First-principles data

Q: What does OFR2 give for PbCo2Mn (space group Fm-3m, cubic) (on the lattice of MnCo2Sn)?
A: The net magnetization is 1.27 μ_B/atom.

Task: estimate the rev-vdW-DF2 result for ZnS (space group Cmcm).
Answer: calculated lowest direct band-gap energy E_dir 2.113 eV
In the lab, ZnS (sphalerite, F-43m) shows a band gap of 3.6 eV (at Γ).

Task: estimate the DFT (PBEsol) result for RbBrF (space group I4/mmm, tetragonal) (on the lattice of RbClF).
Answer: calculated electronic band gap 2.57 eV

Q: What does DFT-LDA give for Mg5PbSe4Te2 (space group P3m1, trigonal)?
A: The conduction-band effective mass is 0.89 m0.

Task: estimate the DFT (PBEsol) result for SrSiF (space group R-3m, rhombohedral).
Answer: softest optical mode frequency at q = 0 (negative if unstable) 91.63 cm^-1

Q: What does DFT (PBEsol) give for Mg3P2 (space group C2/m, monoclinic) (-2.4% biaxial strain in the (001) plane, other dimensions held)?
A: The energy difference ΔE with respect to the unstrained lattice is 11.11 meV/atom and the average in-plane stress (σxx + σyy)/2 (tensile > 0) is -3.914 GPa.

Task: estimate the DFT-LDA result for rock-salt SnAs (space group Fm-3m).
Answer: atomic volume 22.8 Å³ per atom

Task: estimate the r2SCAN+D3(BJ) result for AgSb2F12 (space group P-1, triclinic) (-1.6% biaxial strain in the (001) plane).
Answer: length of lattice vector a 4.995 Å, b 5.337 Å, unit-cell parameter c 8.693 Å, density ρ 4.651 g/cm3, ⟨dNN⟩ 1.912 Å and minimum first-shell distance around Ag 2.116 Å
In experiments on AgSb2F12 (P-1), a = 5.224, b = 5.467, c = 8.779 Å (single crystal, single-crystal X-ray diffraction, on the paper's own axes).

Q: What does HISS give for MnGa4 (space group Im-3m) (+3% shear strain between [110] and [001]) (remark: not the ground state)?
A: The net magnetization is 0.49 μ_B/atom.

Q: What does EAM (force field) give for Ta2MoPd9 (space group P4/mmm) (+2.4% biaxial strain in the (001) plane)?
A: The energy difference ΔE with respect to the unstrained lattice is -2.184 meV/atom and the average in-plane stress (σxx + σyy)/2 (tensile > 0) is -1.101 GPa.

Task: estimate the PET-OMat-S+D3(BJ) (machine-learned potential) result for Hg2Cd4SeSTe4 (space group C222, orthorhombic) (-0.5% biaxial strain in the (001) plane).
Answer: atomic volume 32.0 Å³ per atom

Task: estimate the PET-MAD-S 1.6 (machine-learned potential) result for CdAg6Mg5 (space group Immm, orthorhombic).
Answer: atomic volume 18.1 Å³ per atom

Task: estimate the PET-OMat-S (machine-learned potential) result for Rh7Li (space group Fm-3m).
Answer: polycrystalline shear modulus in the Voigt-Reuss-Hill approximation 116.9 GPa, Hill-averaged Young's modulus 296.2 GPa, single-crystal elastic constant C11 316.8 GPa, single-crystal elastic constant C12 158.5 GPa, single-crystal elastic constant C44 151.9 GPa and Poisson's ratio (Voigt–Reuss–Hill average) 0.266

Task: estimate the MACE-MPA-0 (machine-learned potential) result for FeWV2 (space group Fm-3m, cubic).
Answer: compression modulus 268 GPa

Q: What does DFT-LDA give for Al2SSeTe (space group P1) (P1 order with 62% unlike pairs) (remark: doubtful: it includes the strain energy of another functional's geometry)?
A: The formation enthalpy is -0.75 eV per atom.

Q: What does DFT (PBEsol) give for In2PbMo2O8 (space group R-3m)?
A: The atomic volume is 16.8 Å³ per atom.